Simulation summary

Calculations on geikielite (MgTiO3) [R-3] with r²SCAN+rVV10 yield an electron effective mass of 5.20 m_e.

With r²SCAN, we obtain for ScRhSi [Pnma] a formation energy of -1.17 eV/atom.

Calculations on Ac3IrIn intermetallic [Pm-3m] with r²SCAN+rVV10 yield a formation energy of -0.46 eV/atom.

With PET-MAD, on structures that it relaxed and DFT didn't, we obtain for the (11-1) surface plane of Ta2TcRhAs2 (tantalum technetium rhodium arsenide) [P21/m] (remark: on (11−1), nearest to Ta and Tc) an energy of N2's fragments side by side by a learned potential, which relaxed the structures of -0.86 eV.

Calculations on Ir2In2B (iridium indium boride) [Immm] with r²SCAN yield a density of 13.02 g/cm³, an energy above competing phases of -4 meV/atom, a cohesive energy of 5.34 eV/atom and a states at Fermi level of 0.29 per eV per atom.

With r²SCAN, we obtain for YInO2 (yttrium indium oxide) [R-3m] a volume of 16.6 Å³/atom.

Calculations on NaTlCdF6 (sodium thallium cadmium fluoride) [I4mm] (element: F, temperature: 800, vacancies: 0) with PET-MAD corrected by r²SCAN, by classical dynamics yield a log10 of F's tracer diffusion coefficient (or its upper limit) at 800 K in the perfect crystal, in dynamics under a potential corrected by DFT of -5.26 cm²/s, a log ionic conductivity of F (or its upper limit) at 800 K in the perfect crystal of 0.30 log₁₀ of S/cm and an activation energy of F's diffusion in the perfect crystal, in dynamics under a potential corrected by DFT of 0.32 eV.

Calculations on MgSiO3 [Pbcn] with r²SCAN yield a density of 3.10 g/cm³, an energy above competing phases of 6 meV/atom and a cohesive energy of 6.04 eV/atom. When it is measured, the density is 3.1 g/cm³ (protoenstatite, 293 K).

With HSE06, we obtain for Ba3Sb2O3 [P63mc] a theoretical least direct gap of 1.79 eV.

With vdW-DF-cx, we obtain for SrAuI (strontium gold iodide) [R-3m] a magnetic moment of 0.00 μB/atom.

Calculations on HfO2: monoclinic HfO2 with 1 N and 1 O added, in charge state −1, structure 5a6870 with PBEsol yield an energy from the start of 1.01 eV.

Calculations on NpO3 (neptunium oxide) [I4/mcm] with HSE06 yield a largest atomic moment of 0.88 μB, a magnetisation of 0.00 T and a lead of parallel spins over the best other order of -10 meV per magnetic atom.

With LDA, we obtain for NdPt2Sn intermetallic [P63/mmc] a density of 13.40 g/cm³ and a states at Fermi level of 0.49 per eV per atom.

Calculations on CsLiIr4Ge4 (cesium lithium iridium germanide) [P4/mmm] with GGA-PBE yield a formation energy of -0.34 eV/atom.

With r²SCAN, we obtain for K3VO4·2H2O [I-42d] a formation energy of -1.81 eV/atom.

With r²SCAN+rVV10, we obtain for Sr2P2Se6 [P21/c] a volume of 26.7 Å³/atom. Measurements on Sr2P2Se6 (P21/c) find a volume of 26.68 Å³/atom (diffraction).

Calculations on CdTe, doped with 10^16.8 cm⁻³ P, grown at 410 °C with anion share 0.42 with HSE (33% exact exchange) defect energies in mass action yield a log10 of the holes per cm³ of 16.77, a log10 of the solubility per cm³ of 15.93 and a supersaturation of 0.235 eV.

With GGA-PBE, we obtain for KIr2P2 (potassium iridium phosphide) [I4/mmm] a magnetic moment of 0.00 μB/atom.

With r²SCAN+rVV10, we obtain for CaSn2P2 (calcium tin phosphide) [R-3m] a mean surface energy of the equilibrium shape of 0.43 J/m², a share of the equilibrium shape on its main form of face of 47 %, a flatness of the equilibrium shape of 1.68, an elongation of the equilibrium shape of 1, a sphericity of the equilibrium shape of 0.83 and a formation energy of a 5 nm particle of -0.518 eV per atom.

Calculations on defective 2D WSe2 (monolayer, oxygen atoms added: 2, selenium atoms removed: 1, structure ID 72385b) with PBEsol yield an energy from the start of -0.24 eV.

Calculations on the (01-11) surface plane of Ag3Cd2 intermetallic [P-3m1] with r²SCAN yield a surface energy of 0.71 J/m2.

Calculations on KNi2As2 [C2/m] with r²SCAN yield a volume of 20.5 Å³/atom.

Calculations on bismuth in silver at −1.5 GPa and 410 °C with GGA-PBEsol (remark: positive pressure is hydrostatic tension) yield a solute-vacancy binding energy of 0.280 eV and an attempt frequency of 1.87 THz.

Calculations on CaZnOS [P63mc] with r²SCAN+rVV10 yield a density of 3.74 g/cm³, an energy above competing phases of 9 meV/atom and a cohesive energy of 4.57 eV/atom. In experiments on it, the density is 3.66 g/cm³ (hexagonal, calculated from lattice parameters).